{"compound": "La-Ag-Al-Sn compound La2Ag3AlSn4", "space_group": "P-4m2, tetragonal", "method": "DFT-PBEsol", "lattice constant a [Å]": 4.546, "lattice constant c [Å]": 11.53, "density [g/cm³]": 7.688, "mean distance to the nearest neighbour [Å]": 2.842}
{"compound": "lanthanum lead tantalum oxide (LaPb2TaO6)", "space_group": "I4/m, tetragonal", "system": "at 6 GPa", "method": "DFT-HSE06", "lattice constant a [Å]": 5.853, "lattice constant c [Å]": 8.595, "density [g/cm³]": 9.364, "mean distance to the nearest neighbour [Å]": 2.135, "mean distance from the La site to its 6 nearest neighbours [Å]": 2.341}
{"compound": "strontium palladium platinum oxide (SrPdPt2O6)", "space_group": "Cmmm, orthorhombic", "method": "DFT-r2SCAN", "lattice constant a [Å]": 7.365, "lattice constant b [Å]": 10.42, "lattice constant c [Å]": 3.230, "density [g/cm³]": 9.115, "mean distance to the nearest neighbour [Å]": 2.058}
{"compound": "K2TlPO4", "space_group": "Imm2, orthorhombic", "system": "under biaxial strain of +1.5% in the (001) plane", "method": "DFT-HSE06", "lattice constant a [Å]": 5.801, "lattice constant b [Å]": 8.307, "lattice constant c [Å]": 6.010, "density [g/cm³]": 4.330, "mean distance to the nearest neighbour [Å]": 1.927, "shortest distance from O to its first shell of neighbours [Å]": 1.536}
{"compound": "Ca3SnF2", "space_group": "Cmcm", "system": "at 1 GPa", "method": "DFT-r2SCAN", "lattice constant a [Å]": 8.928, "lattice constant b [Å]": 11.53, "lattice constant c [Å]": 5.243, "density [g/cm³]": 3.408, "mean distance to the nearest neighbour [Å]": 2.448}
{"compound": "Ca-Y-Pt compound Ca3YPt4", "space_group": "I4/mmm, tetragonal", "method": "DFT-r2SCAN", "lattice constant a [Å]": 4.909, "lattice constant c [Å]": 13.88, "density [g/cm³]": 9.824, "mean distance to the nearest neighbour [Å]": 2.981, "shortest distance from Ca to its first shell of neighbours [Å]": 2.967, "longest distance from Ca to its first shell of neighbours [Å]": 3.510}
{"compound": "CaIrGeSn", "space_group": "Cmc21", "system": "at 2 GPa", "method": "DFT-r2SCAN", "lattice constant a [Å]": 4.207, "lattice constant b [Å]": 10.69, "lattice constant c [Å]": 7.152, "density [g/cm³]": 8.746, "mean distance to the nearest neighbour [Å]": 2.710, "mean distance from the Ge site to its 10 nearest neighbours [Å]": 2.940}
{"compound": "Ti-Ta compound TiTa7", "space_group": "P4/mmm, tetragonal", "system": "uniaxial [001] strain of +2%", "method": "DFT-r2SCAN", "lattice constant a [Å]": 4.640, "lattice constant c [Å]": 6.711, "density [g/cm³]": 15.11, "mean distance to the nearest neighbour [Å]": 2.859, "shortest distance from Ti to its first shell of neighbours [Å]": 2.871, "longest distance from Ti to its first shell of neighbours [Å]": 2.871}
{"compound": "Pd6CoAl2", "space_group": "Fmmm", "method": "DFT-PBEsol", "lattice constant a [Å]": 3.986, "lattice constant b [Å]": 10.41, "lattice constant c [Å]": 12.03, "density [g/cm³]": 10.00, "mean distance to the nearest neighbour [Å]": 2.537, "shortest distance from Al to its first shell of neighbours [Å]": 2.515}
{"compound": "palladium gold telluride (Pd2AuTe6)", "space_group": "P-31m, trigonal", "system": "under biaxial strain of +2.4% in the (0001) plane", "method": "DFT-r2SCAN", "lattice constant a [Å]": 7.302, "lattice constant c [Å]": 5.044, "density [g/cm³]": 8.380, "mean distance to the nearest neighbour [Å]": 2.764, "shortest distance from Au to its first shell of neighbours [Å]": 2.869, "longest distance from Au to its first shell of neighbours [Å]": 2.869}
{"compound": "Ir-Cu-Al compound IrCuAl2", "space_group": "Cmme, orthorhombic", "system": "uniaxial [010] strain of -1.6%", "method": "DFT-r2SCAN", "lattice constant a [Å]": 5.091, "lattice constant b [Å]": 7.926, "lattice constant c [Å]": 5.225, "density [g/cm³]": 9.757, "mean distance to the nearest neighbour [Å]": 2.531, "shortest distance from Al to its first shell of neighbours [Å]": 2.523, "observed": "IrCuAl2 (Cmme): a = 5.065 Å (X-ray powder diffraction, on the paper's own axes)"}
{"compound": "D019 Fe3Ga", "space_group": "P63/mmc, hexagonal", "system": "uniaxial [0001] strain of -1%", "method": "DFT-PBEsol", "lattice constant a [Å]": 5.105, "lattice constant c [Å]": 4.072, "density [g/cm³]": 8.575, "mean distance to the nearest neighbour [Å]": 2.471, "shortest distance from Fe to its first shell of neighbours [Å]": 2.445, "longest distance from Fe to its first shell of neighbours [Å]": 2.659}
{"compound": "scandium niobium oxide (ScNb2O6)", "space_group": "P21, monoclinic", "method": "DFT-r2SCAN", "lattice constant a [Å]": 5.723, "lattice constant b [Å]": 4.763, "lattice constant c [Å]": 7.888, "density [g/cm³]": 5.061, "mean distance to the nearest neighbour [Å]": 1.988, "β of the conventional cell [°]": 94.31}
{"compound": "LiAlSiGeO6", "space_group": "P2, monoclinic", "system": "under biaxial strain of +0.5% in the (010) plane", "method": "DFT-HSE06", "lattice constant a [Å]": 5.333, "lattice constant b [Å]": 5.573, "lattice constant c [Å]": 5.371, "density [g/cm³]": 2.760, "mean distance to the nearest neighbour [Å]": 1.697, "shortest distance from Li to its first shell of neighbours [Å]": 1.973}
{"compound": "C4H24Cl2N8NiO8S4", "space_group": "P-1, triclinic", "method": "rVV10", "lattice constant a [Å]": 7.967, "lattice constant b [Å]": 8.559, "lattice constant c [Å]": 8.715, "density [g/cm³]": 1.888, "mean distance to the nearest neighbour [Å]": 1.223}
{"compound": "As3N5", "space_group": "C2/c, monoclinic", "system": "at 5 GPa", "method": "DFT-r2SCAN", "lattice constant a [Å]": 8.740, "lattice constant b [Å]": 6.088, "lattice constant c [Å]": 9.734, "density [g/cm³]": 4.220, "mean distance to the nearest neighbour [Å]": 1.720, "shortest distance from As to its first shell of neighbours [Å]": 1.657}